Simulation summary

orthorhombic SnHgSeTe (space group Pmm2, orthorhombic)
functional: DFT (PBEsol)
volume: 27 Å³ per atom

antifluorite Li2S (space group Fm-3m, cubic), under biaxial strain of -1% in the (001) plane
functional: AM05
volume: 15 Å³ per atom
lab value: unstrained Li2S (Fm-3m): volume = 15.62 Å³/atom (diffraction)